First-principles data

compound & symmetry & system & theory & remark & result & experiment \\
\hline
C$_{24}$H$_{16}$S$_2$ & No. 14 & - & SCC-DFTB+LJ (tight binding) & doubtful & electron effective mass 6.66 m0 & - \\
SnTi$_3$Se$_6$Te$_2$ & No. 156 & external pressure of 4.5 GPa & r2SCAN+rVV10 & - & volume 22.3 Å³/atom & - \\
MgV2O4 & R3m & - & PET-OMat-S (machine-learned potential) & not the ground state & volume 11.2 Å³/atom & MgV2O4 (Fd-3m): volume 10.66 Å³/atom (diffraction) \\
TiSnTaS$_6$ & No. 156 & -0.5% [11$\bar{2}$0] uniaxial strain & HSE06+D3(BJ) & - & density of states within about 0.2 eV of the Fermi energy 0.225 states/eV per atom; strain-induced change in total energy 0.211 meV per atom; uniaxial stress (+ tensile, − compressive) -0.769 GPa & - \\
Fe$_{14}$AlPb & No. 65 & same cell size and shape as Fe$_{14}$AlGe & PBEsol & - & mean NN distance 2.377 Å; mean Pb-site bond distance (CN = 8) 2.495 Å & - \\
SnPt$_2$S$_2$Se$_4$ & No. 156 & [0001] axis strained by +1.5%, remaining dimensions unchanged & r2SCAN+D3(BJ) & - & mean NN distance 2.527 Å; shortest bond length from S to its first coordination sphere 2.434 Å; first-shell S bond distance (max.) 2.590 Å & - \\
MgGd$_3$O & No. 166 & - & SevenNet-0 (machine-learned potential) & - & elastic stiffness coefficient c$_{44}$ 30.39 GPa; Voigt-Reuss-Hill Poisson ratio ν$_{VRH}$ 0.290; polycrystalline P-wave velocity 3.610 km/s; aggregate shear-wave velocity V$_S$ 1.964 km/s; elastic Debye temperature θ$_D$ 228.1 K & - \\
CoPt$_7$ & No. 225 & -2% (001) biaxial strain & SevenNet-0 (machine-learned potential) & - & strain-induced change in total energy 5.955 meV per atom; avg. in-plane stress (+ = tension) -3.291 GPa & - \\
BaCuSeF & No. 129 & same cell size and shape as SrCuSeF & PBEsol & - & electron effective mass 0.45 m0 & - \\
LaBiGeN$_2$O$_2$ & No. 156 & - & PBEsol & - & electron effective mass 0.80 m0 & - \\
ReRu$_4$Co$_3$ & No. 35 & external pressure of 1.5 GPa & PBEsol & - & magnetic moment per atom 0.14 Bohr magnetons per atom & - \\
Ti$_4$Rh$_4$AsP$_3$ & No. 215 & - & r²SCAN & - & volume 15.9 Å³/atom & - \\
SrPbMo$_2$O$_8$ & No. 82 & [001] axis strained by +1.6%, remaining dimensions unchanged & PBEsol & - & strain-induced change in total energy 0.815 meV per atom; uniaxial stress (+ tensile, − compressive) 1.536 GPa & - \\
NiCu2Sn4 & R-3m & -3% biaxial strain in the (0001) plane & PBEsol & - & density of states within about 0.2 eV of the Fermi energy 0.393 states/eV per atom; strain-induced change in total energy 17.73 meV per atom; avg. in-plane stress (+ = tension) -4.982 GPa & - \\
Ru$_2$NiAl$_3$ & No. 123 & - & HSE06 & - & density of states within about 0.2 eV of the Fermi energy 0.265 states/eV per atom & - \\
Mn2Cu2N & P4/mmm & - & PBEsol & - & density of states within about 0.2 eV of the Fermi energy 0.684 states/eV per atom; spin polarization ratio near the Fermi energy -14.63 %; maximum local spin moment 3.613 Bohr magnetons; E$_{MCA}$ (positive: easy axis, negative: easy plane) 0.065 meV per atom; magnetocrystalline anisotropy energy per unit volume (positive values favor an easy axis) 0.939 MJ/m³; orbital magnetic moment μ$_L$ of the most magnetic species 0.014 Bohr magnetons & - \\